Calculated properties

cubic YOF (F-43m)
functional: HSE
theoretical lowest direct bandgap: 7.507 eV
measured: YOF (R-3m): band gap 7.2 eV (powder)

Lu2SiS (R-3m)
functional: HSE
elastic Debye temperature θD: 294.1 K

ZrFe4Au (F-43m), biaxially strained by -1% in the (001) plane
functional: MACE-MPA-0 (machine-learned potential)
mean atomic volume: 14.1 A^3/atom

BaFeRhP2 (I-4m2)
functional: TPSS
density of states within about 0.2 eV of the Fermi energy: 0.441 states/eV per atom